Simulation summary

* AcO (actinium oxide) (P-3m1): r²SCAN+rVV10 (remark: the magnetic order is undecided) maximum on-site magnetic moment 0.03 μB, magnetisation μ0M 0.03 T, absolute value of the spin polarization at EF 25 %
* Cu2NiFeS4 (copper nickel iron sulfide) (P-42m): r²SCAN maximum on-site magnetic moment 3.33 μB, magnetisation μ0M 0.00 T, FM stabilisation energy against the most favourable competing order -26 meV per magnetic atom
* B24 Co35 Ga1 Sc1 Y11 (Cm): r²SCAN (remark: the magnetic order is undecided) maximum on-site magnetic moment 0.71 μB, magnetisation μ0M 0.05 T, absolute value of the spin polarization at EF 1 %
* TaTe4S2 (P1): r²SCAN+rVV10 maximum on-site magnetic moment 0.24 μB, magnetisation μ0M 0.00 T, absolute value of the spin polarization at EF 0.00 %, FM stabilisation energy against the most favourable competing order -6 meV per magnetic atom
* LuFeB2 (lutetium iron boride) (Pnma): r²SCAN maximum on-site magnetic moment 1.89 μB, magnetisation μ0M 0.00 T, absolute value of the spin polarization at EF 0.00 %, FM stabilisation energy against the most favourable competing order -6 meV per magnetic atom
* Fe7 In1 Mg1 S32 Sc15 (R3m): r²SCAN maximum on-site magnetic moment 3.35 μB, magnetisation μ0M 0.04 T, FM stabilisation energy against the most favourable competing order -14.7 meV per magnetic atom
* YCo3 (R-3m): r²SCAN maximum on-site magnetic moment 1.87 μB, magnetisation μ0M 0.80 T, absolute value of the spin polarization at EF 51 %, FM stabilisation energy against the most favourable competing order 62 meV per magnetic atom; vs experiment: ordered moment 0.4 μB (single crystal, for Co, polarised neutron diffraction), saturation moment per atom 0.3125 μB (polycrystal, 4.2 K, magnetisation isotherms to 10 T)
* Bi16MoSb15Te48 (Cm): r²SCAN+rVV10 (remark: the magnetic order is undecided) maximum on-site magnetic moment 2.22 μB, magnetisation μ0M 0.01 T, FM stabilisation energy against the most favourable competing order 0.0 meV per magnetic atom
* Sc2Fe3Co (P63/mmc): r²SCAN maximum on-site magnetic moment 2.64 μB, magnetisation μ0M 0.92 T, absolute value of the spin polarization at EF 7 %, FM stabilisation energy against the most favourable competing order 147 meV per magnetic atom
* intermetallic FePt2Be (P4/mmm): r²SCAN maximum on-site magnetic moment 3.33 μB, magnetisation μ0M 0.84 T, absolute value of the spin polarization at EF 32 %, FM stabilisation energy against the most favourable competing order 20 meV per magnetic atom
* HgNiPt3O8 (mercury nickel platinum oxide) (R-3m): r²SCAN+U maximum on-site magnetic moment 1.68 μB, magnetisation μ0M 0.00 T, FM stabilisation energy against the most favourable competing order -16 meV per magnetic atom
* Mo2Ni21B6 (molybdenum nickel boride) (Fm-3m): r²SCAN (remark: the magnetic order is undecided) maximum on-site magnetic moment 0.40 μB, magnetisation μ0M 0.02 T, absolute value of the spin polarization at EF 3 %, FM stabilisation energy against the most favourable competing order 1 meV per magnetic atom
* Fe10Pt17Al3 (P2/m): r²SCAN maximum on-site magnetic moment 3.32 μB, magnetisation μ0M 0.99 T, absolute value of the spin polarization at EF 34 %, FM stabilisation energy against the most favourable competing order 38.7 meV per magnetic atom
* AgTa2O6 (silver tantalum oxide) (Pbcn): r²SCAN maximum on-site magnetic moment 0.50 μB, magnetisation μ0M 0.00 T, FM stabilisation energy against the most favourable competing order -7 meV per magnetic atom
* Co5As2 (P63cm): r²SCAN maximum on-site magnetic moment 1.52 μB, magnetisation μ0M 0.79 T, absolute value of the spin polarization at EF 44 %, FM stabilisation energy against the most favourable competing order 22 meV per magnetic atom
* Ni5Rh2Ga (P4/mmm): r²SCAN maximum on-site magnetic moment 1.06 μB, magnetisation μ0M 0.63 T, absolute value of the spin polarization at EF 61 %, FM stabilisation energy against the most favourable competing order 11 meV per magnetic atom
* Mn2ScSbO6 (P1): r²SCAN+U maximum on-site magnetic moment 4.19 μB, magnetisation μ0M 0.00 T, FM stabilisation energy against the most favourable competing order -13 meV per magnetic atom; vs experiment: Mn2ScSbO6 (R3): ordered moment 4.62 μB (for Mn, 4 K, neutron powder diffraction)
* SrMnO3 (strontium manganese oxide) (Pm-3m): HSE maximum on-site magnetic moment 2.53 μB, magnetisation μ0M 0.00 T, FM stabilisation energy against the most favourable competing order -91 meV per magnetic atom; vs experiment: ordered moment 2.6 μB (for Mn, 77 K, neutron diffraction)
* VMoAl3Si (vanadium molybdenum aluminum silicide) (Pc): r²SCAN maximum on-site magnetic moment 1.67 μB, magnetisation μ0M 0.00 T, absolute value of the spin polarization at EF 0.00 %, FM stabilisation energy against the most favourable competing order -112.9 meV per magnetic atom
* V5S8 (vanadium sulfide) (P2/m): r²SCAN maximum on-site magnetic moment 1.82 μB, magnetisation μ0M 0.43 T, absolute value of the spin polarization at EF 91 %, FM stabilisation energy against the most favourable competing order 7 meV per magnetic atom; vs experiment: V5S8 (C2/m): ordered moment 1.5 μB (for V, neutron diffraction)
* F6 Ni4 O1 (P4/mbm): r²SCAN+U maximum on-site magnetic moment 1.73 μB, magnetisation μ0M 0.00 T, FM stabilisation energy against the most favourable competing order -29 meV per magnetic atom
* Gd1 N1 Si62 (R3m): r²SCAN (remark: the magnetic order is undecided) maximum on-site magnetic moment 6.93 μB, magnetisation μ0M 0.06 T, FM stabilisation energy against the most favourable competing order 0.0 meV per magnetic atom
* NiGe7V8O32 (Fmm2): r²SCAN+U maximum on-site magnetic moment 1.65 μB, magnetisation μ0M 0.00 T, FM stabilisation energy against the most favourable competing order -6 meV per magnetic atom
* Gd2IrTe (gadolinium iridium telluride) (Cmcm): r²SCAN+rVV10 (remark: the magnetic order is undecided) maximum on-site magnetic moment 7.14 μB, magnetisation μ0M 1.65 T, absolute value of the spin polarization at EF 46 %, FM stabilisation energy against the most favourable competing order 2 meV per magnetic atom